First-principles data

r2SCAN predicts that rhombohedral RaSiCl6 (R-3, rhombohedral) has a formation energy of -1.8 eV/atom. PBEsol gives cubic Hf3Rh intermetallic (Pm-3n, cubic) a density of states within about 0.2 eV of the Fermi level of 1.162 states/eV per atom. r2SCAN predicts that monoclinic ScB3N4 (Cm, monoclinic) has a calculated band gap of 1.4 eV. LDA gives wurtzite InP a volume of 25 Å³/atom. As measured, InP (F-43m) has a volume of 25.03 Å³/atom (diffraction). PBEsol gives Y4SnSbS2 (P2/m) (-1.6% biaxial strain in the (010) plane) a density of states within about 0.2 eV of the Fermi level of 0.397 states/eV per atom, an energy relative to the unstrained cell of 4.606 meV/atom and a mean in-plane stress, positive in tension of -2.025 GPa. LDA predicts that orthorhombic yttrium copper germanide (Y2CuGe6) (Amm2, orthorhombic) (remark: doubtful: it includes the strain energy of another functional's geometry) has a formation energy of -0.5 eV/atom. MS-PBEl predicts that rhombohedral Pb2CaB6O12 (R-3, rhombohedral) has a hole mass (harmonic mean over directions) of 1.514 m_e. HSE06 predicts that monoclinic strontium lead telluride (SrPb5Te6) (C2/m, monoclinic) (ε_biax = +1.5% in the (001) plane) has a calculated band gap of 1.5 eV. B3LYP predicts that rhombohedral sodium magnesium mercury fluoride (Na2MgHgF6) (R3, rhombohedral) (R3 atomic arrangement with 77% mixed pairs) has a calculated band gap of 5.0 eV. HISS gives MgAt2 (I-42d) a volume of 46 Å³/atom. r2SCAN+D3(BJ) gives triclinic C27H20OS2 (P-1, triclinic) a volume of 10 Å³/atom. PBEsol predicts that triclinic Ga5NPAs3 (P1, triclinic) (Cm atomic arrangement with 37% mixed pairs) (remark: doubtful: it relaxed to a cell whose proportions differ from the given one's by over 8%) has a volume of 19 Å³/atom.